First-principles data

Formula; Space group; Case; Theory; Remark; Computed E_gap [eV]; observed
LiBiO2; P4mm; +3% biaxial strain in the (100) plane; PBE; -; 1.39; -
CHfNNb; No. 123; +0.5% biaxial strain in the (001) plane; PBEsol; -; 0.00; -
A15 AuTi3; -; -; LDA; -; 0.00; band gap = 0 eV (A15, a metal, no gap)
BrHgI; No. 115; -; HSE06; -; 1.80; BrHgI (alloy, Cmc21): band gap = 2.7 eV (approximate absorption edge from UV-vis diffuse reflectance)
ordered Ge2.5Si0.5N4; No. 82; +2% biaxial strain in the (001) plane; HSE06@PBE; -; 3.46; -
Sr2Ag5Zn5; P6mm; +1.5% biaxial strain in the (0001) plane, other dimensions held; PW91; -; 0.00; -
Sr2FeI6; Fm-3m; -; PBEsol; -; 0.50; -
BaCuO4Pb; No. 107; +1.5% biaxial strain in the (100) plane; PBEsol; -; 0.00; -
HfO8SrTa2; No. 8; -0.75% biaxial strain in the (001) plane; PBEsol; -; 3.17; -
AsInPt2; No. 31; -; PBEsol; -; 0.00; -
ZrSiO4; F-43m; -; PBE0; -; 7.16; ZrSiO4 (phase not stated): band gap = 6.5 eV
LaLuO3; P3m1; on the lattice of LaScO3; HSE06; -; 5.77; LaLuO3 (Pnma): optical gap = 5.6 eV (at an unstated temperature, on a single crystal)
ordered In0.75Ga0.25As0.75Sb0.25; No. 38; -; HSE06; doubtful: the step to a band edge, which was taken from another method's bands, may not hold here; 0.00; -
HfPtSi; No. 62; +0.5% biaxial strain in the (001) plane; HSEsol; -; 0.00; -
BiO2; P42/mnm; +1.2% uniaxial strain along [001]; LDA; -; 0.00; unstrained BiO2 (monoclinic, C2/c): optical gap = 2.0 eV (powder, UV-Vis diffuse reflectance)
ordered Ga0.5Al1.5O3; No. 148; R-3 order with 12% unlike pairs; HSE06@PBE; -; 6.71; Ga0.5Al1.5O3 (alloy, R-3c): band gap = 7.88 eV (film, XPS energy-loss onset)